Simulation summary

TPSS predicts that ordered Hf0.25Ti0.75Si [Pm] (-1.5% (001) biaxial strain) has a theoretical bandgap energy of 0.00 eV.
WC gives V2WHf2C5 [R-3m] a theoretical bandgap energy of 0.00 eV.
Measurements on GaP0.5As0.5 (alloy, F-43m) find a band gap of 2.0 eV (300 K). HSE06 gives ordered GaP0.5As0.5 [P3m1] a theoretical bandgap energy of 1.37 eV.
When WS2 (layer-type, P63/mmc) at ambient pressure is measured, the band gap is 1.35 eV. r2SCAN+rVV10 gives WS2 [P-3m1] (at 3 GPa) a theoretical bandgap energy of 0.00 eV.
In experiments on Cu2HgSnS4 (I-42m), the band gap is 0.83 eV (powder, UV/Vis/NIR diffuse reflectance). TPSS gives stannite Cu2HgSnS4 a theoretical bandgap energy of 0.00 eV.
Experiment gives InBO3 (R-3c) a band gap of 5.4 eV (powder). GW (G0W0 from PBE) predicts that calcite-type InBO3 [R-3c] has a theoretical bandgap energy of 4.49 eV.
PBE predicts that ordered NbAs0.125P0.875 [C2] (+1.5% [100] uniaxial strain) has a theoretical bandgap energy of 0.00 eV.
Experimentally, MnI2 (P-3m1) has a band gap of 4.4 eV (film, 1 layer, scanning tunnelling microscopy and spectroscopy). LDA gives MnI2 [C2/m] a theoretical bandgap energy of 0.93 eV.
r2SCAN+D3(BJ) gives TaMo3S8 [P-6m2] (-0.5% (0001) biaxial strain) a theoretical bandgap energy of 0.00 eV.
PBE gives MnFePt [Fmm2] a theoretical bandgap energy of 0.00 eV.
Experiment gives YTaO4 (P2/c) an optical gap of 5.1 eV (at an unstated temperature, from absorption and luminescence, on a powder). PBE gives M'-YTaO4 [P2/c] a theoretical bandgap energy of 4.03 eV.
LDA+U gives a sheet of CoNiBr4 a theoretical bandgap energy of 1.85 eV.